First-principles data

L12 TiAl3 (Pm-3m), platinum dopant on a titanium site, 1-in-8 replacement by r²SCAN → lattice parameter a 3.963 Å, average nearest-neighbor distance at the 12-coordinate dopant site 2.843 Å, relative variation of the volume per atom 0.539 %
Al3 Co2 Ti1 (P4/mmm) by r²SCAN → lattice parameter a 2.810 Å, c-axis lattice parameter 9.737 Å
Mg1 Pb1 S1 Se1 (P-6m2) by r2SCAN+rVV10 → lattice parameter a 3.929 Å, c-axis lattice parameter 13.91 Å
Ge3SiC (Cm), P substituting for C (next to 3 Ge and 1 Si), 1 in 6 by r²SCAN → lattice parameter a 12.10 Å, lattice constant b 3.774 Å, c-axis lattice parameter 9.054 Å, average nearest-neighbor distance at the 4-coordinate dopant site 2.393 Å, relative variation of the volume per atom 3.583 %
TaNb7 (I4/mmm) by r²SCAN → lattice parameter a 4.667 Å, c-axis lattice parameter 13.24 Å, crystal density 9.575 g/cm^3, mean NN distance 2.850 Å, minimum interatomic distance 2.846 Å
Mg1 O2 Zn1 (P4/nmm) by HSE → lattice parameter a 2.999 Å, c-axis lattice parameter 8.477 Å, crystal density 5.300 g/cm^3, mean NN distance 2.104 Å, minimum interatomic distance 2.098 Å
LiYbS2 (R-3m), Cl substituting for S, 1 in 14 by r²SCAN → lattice parameter a 3.867 Å, c-axis lattice parameter 18.37 Å, average nearest-neighbor distance at the 6-coordinate dopant site 2.858 Å, relative variation of the volume per atom 0.921 %
alpha-V2O5 (Pmmn), magnesium dopant on a vanadium site, doped with 12.5% magnesium by r²SCAN (remark: doubtful: the cell's symmetry or starting geometry may have kept it from a lower structure) → lattice parameter a 3.545 Å, lattice constant b 11.65 Å, c-axis lattice parameter 4.420 Å, average nearest-neighbor distance at the 5-coordinate dopant site 1.993 Å, relative variation of the volume per atom 2.304 %
chalcopyrite CuAlS2, mercury dopant on a copper site, doped with 6.25% mercury by r²SCAN → lattice parameter a 5.338 Å, c-axis lattice parameter 10.50 Å, average nearest-neighbor distance at the 4-coordinate dopant site 2.686 Å, relative variation of the volume per atom 1.813 %
Al6Ge5 (R-3c), Si substituting for Ge (6-fold site), 1 in 30 by r²SCAN → lattice parameter a 11.45 Å, c-axis lattice parameter 11.67 Å, average nearest-neighbor distance at the 6-coordinate dopant site 2.574 Å, relative variation of the volume per atom -0.129 %
Ag2 La1 Si2 (I4/mmm) by r²SCAN → lattice parameter a 4.312 Å, c-axis lattice parameter 10.64 Å, crystal density 6.898 g/cm^3, mean NN distance 2.638 Å, minimum interatomic distance 2.342 Å; vs expt.: a = 4.295, c = 10.64 Å (diffraction)
Al4 Mn1 Pd3 (P4/mmm), cobalt dopant on a manganese site, 1-in-4 replacement by GGA-PBEsol → lattice parameter a 2.962 Å, c-axis lattice parameter 12.32 Å, average nearest-neighbor distance at the 8-coordinate dopant site 2.479 Å, relative variation of the volume per atom -0.542 %
Ag1 Cu2 Pt9 (P4/mmm), lead dopant on a silver site, 1-in-4 replacement by r²SCAN → lattice parameter a 3.910 Å, c-axis lattice parameter 11.74 Å, average nearest-neighbor distance at the 12-coordinate dopant site 2.846 Å, relative variation of the volume per atom 0.859 %
Li2UN2 (P-3m1) by GGA-PBEsol → lattice parameter a 3.448 Å, c-axis lattice parameter 5.480 Å, crystal density 8.236 g/cm^3, mean NN distance 2.147 Å, minimum interatomic distance 2.099 Å
Ir1 Pt1 Zn1 Zr1 (I-4m2), hafnium dopant on a zirconium site, 1-in-8 replacement by r²SCAN → lattice parameter a 4.141 Å, c-axis lattice parameter 7.412 Å, average nearest-neighbor distance at the 12-coordinate dopant site 2.818 Å, relative variation of the volume per atom -0.208 %
Fe6 Mg1 P4 (P-6m2) by r²SCAN → lattice parameter a 6.527 Å, c-axis lattice parameter 3.330 Å